Within DD-RSH-CAM, AlSCl (P3m1) is found to have a calculated band gap of 6.20 eV.
Within AM05, the (010) surface of Na3Sr2CaSb2Bi (Amm2) (13.9 Å film) is found to have a calculated band gap of 0.55 eV.
An isolated sheet of Hf₃Pt₂Se₁₀ (C2/m) (1 layer) was studied in HSE06+D3, where its calculated band gap equals 1.42 eV.
The (110) surface of MgPd2Sb (Fm-3m) (11.4 Å film) was studied in HSE03+SOC, where its calculated band gap equals 0.00 eV.
Within HSE06, a (101̄0) surface slab of CaHgSn (about 8 Å thick, with Ag for the outermost Hg) is found to have a calculated band gap of 0.00 eV.
Within HISS, the SnZrS₃ (0 1 0) surface (Pnma) (7.4 Å film) is found to have a calculated band gap of 2.52 eV. Experiment gives bulk SnZrS3 (Pnma) a band gap of 1.16 eV (powder, optical measurement).
Within BEEF-vdW, SrZnO₂ (Pnma) is found to have a calculated band gap of 2.41 eV. Experimentally, SrZnO2 (Pnma) has a band gap of 3.95 eV (nanostructure, optical absorption edge).
the LaYO₄ (0 1 0) surface (Cm) (4.0 Å film) was studied in HISS, where its calculated band gap equals 5.27 eV.
Within HISS, the Co₂Ge (1 0 0) surface (Pnma) (4.9 Å film) is found to have a calculated band gap of 0.00 eV. Measurements on bulk Co2Ge (hexagonal, P63/mmc) find a band gap of 0 eV (metallic, no gap).
Within r2SCAN, the AuAg₄Al (0 1 0) surface (Cmmm) (12.5 Å film) is found to have a calculated band gap of 0.00 eV.
Within HISS+SOC, an isolated sheet of HfZrS₂Te₂ (P2/m) (1 layer) (remark: doubtful: the gap is so narrow that the bands may be crossed or inverted) is found to have a calculated band gap of 0.14 eV.
The (100) surface of BaAg2SnS2Se2 (C2) (4.1 Å film) was studied in vdW-DF-C09, where its calculated band gap equals 1.91 eV.